Simulation summary

MoCoNiSi6 (I4mm), under biaxial strain of +3% in the (001) plane, other dimensions fixed / PBE / D(E) averaged from about 0.2 eV below to about 0.2 eV above EF: 0.369 states/eV per atom / strain energy: 24.14 meV atom⁻¹ / mean in-plane normal stress in the tension-positive convention: 8.669 GPa
YFe4Co3O12 (Im-3) / PBE+U / magnetic moment: 0.20 μB per atom
Na2FeVF7 (Ima2) / PBE+U / magnetic moment: 0.18 μB per atom
VGeSi (I4mm) / vdW-DF-cx / Fermi-level density of states: 0.425 states/eV per atom / average vF: 4.968 10⁵ m/s
Mg2HfTiO6 (Pmm2) / HSE06 / calculated bandgap: 4.16 eV
ordered Cd0.5Zn0.5Te (P3m1), under biaxial strain of -1% in the (0001) plane / bond-order (force field) / softest optical mode frequency at q = 0 (negative if unstable): 61.79 cm^-1
ordered Ga0.75Al0.25Sb0.5As0.5 (Cm) / PBE / incompressibility: 51 GPa
In2AlPAs2 (I-4m2) / PET-OMat-S+D3(BJ) (machine-learned potential) (remark: without LO-TO splitting) / ω_max(Γ): 356 cm^-1
NbMo3S8 (Imm2) / LDA / V/N: 17.1 Å³ per atom
alpha-CsCl (Pm-3m), under biaxial strain of +0.75% in the (111) plane / PBEsol / low-frequency dielectric constant: 8.6; vs experiment: unstrained CsCl (Pm-3m): static permittivity 7.2 (table mostly at 300 K)
Hg2ZnS2Se (P3m1), -2% uniaxial strain along [1-100] / PBE / softest optical mode frequency at q = 0 (negative if unstable): 22.37 cm^-1
ZrTi5N6 (C2/m), uniaxial strain ε = +1.2% along [100] / PBE / V/N: 10.1 Å³ per atom
Pt5NiGe2Si2 (Cm), under biaxial strain of -3% in the (001) plane / LDA / distance from nickel to the furthest atom in its first coordination sphere: 2.691 Å / strain component in the direction normal to (001): 3.171 %
BaSr2Hf3O9 (P-3m1), on the lattice of BaSr2Ti3O9 / r2SCAN (remark: doubtful) / hole effective mass (harmonic mean over directions): 1.136 m_0
As4P3Cl3 (Pc) / PET-OMAD-S+D3(BJ) (machine-learned potential) / softest optical mode frequency at q = 0 (negative if unstable): 20.04 cm^-1
BiSbS3, two-dimensional (2D) nanosheet / PBEsol / CBM depth below vacuum: 5.26 eV
Fe (Fm-3m) / PBE (remark: doubtful) / incompressibility: 284 GPa; vs experiment: Fe (body-centered cubic, Im-3m): bulk modulus 166.4 GPa (ultrasonic)
Sn2ZrNbO6 (R3m), in the Sn2ZrTiO6 lattice / r2SCAN / D(E) averaged from about 0.2 eV below to about 0.2 eV above EF: 0.506 states/eV per atom
GaAlNAs (R3m), uniaxial [0001] strain of +1%, laterally clamped / PBE / D(E) averaged from about 0.2 eV below to about 0.2 eV above EF: 0.164 states/eV per atom / average vF: 4.873 10⁵ m/s / strain energy: 1.085 meV atom⁻¹ / uniaxial stress (tension positive): 2.086 GPa
Si3C5, two-dimensional (2D) nanosheet, biaxial in-plane strain ε = +1.6% / r2SCAN (remark: doubtful) / CBM depth below vacuum: 4.00 eV
AuTlO2 (P6_3/mmc) / PBEsol / calculated bandgap: 0.00 eV
NaLaTi2O6 (P4/mmm), uniaxial strain ε = -1.6% along [110] / PBEsol / strain averaged over the two transverse directions: 0.444 %
low quartz (SiO2) / PBEsol / V/N: 12.8 Å³ per atom; vs experiment: volume 12.57 Å³/atom (diffraction)
BaFe2Al2O7 (C2/c) / PBE+U / V/N: 15.2 Å³ per atom
rock-salt PbTe (Fm-3m) / GW (G₀W₀@PBE) / calculated smallest direct gap: 1.054 eV; vs experiment: smallest direct gap 0.32 eV (rocksalt, 300 K)
Rb3LiO2 (Pn-3m) / PBEsol / formation enthalpy: -0.92 eV atom⁻¹
NaBiTi2O6 (P4mm) / PBE (remark: doubtful) / hole effective mass (harmonic mean over directions): 1.536 m_0
ordered ZnS0.875Se0.125 (P3m1), under biaxial strain of -1.5% in the (0001) plane / Stillinger-Weber (force field) / strain energy: 3.402 meV atom⁻¹ / mean in-plane normal stress in the tension-positive convention: -1.913 GPa
half-Heusler HfPtSn / PBE / electron band mass: 0.76 m_0
ZnSiF6 (P4/mmm) / rev-vdW-DF2 / calculated smallest direct gap: 2.882 eV
LuAlGa2O6 (Cm) / PBEsol / V/N: 11.8 Å³ per atom
Ni3Cu3Sn2 (R-3m), at 5 gigapascals / PBE / (V − V0)/V0: -3.316 %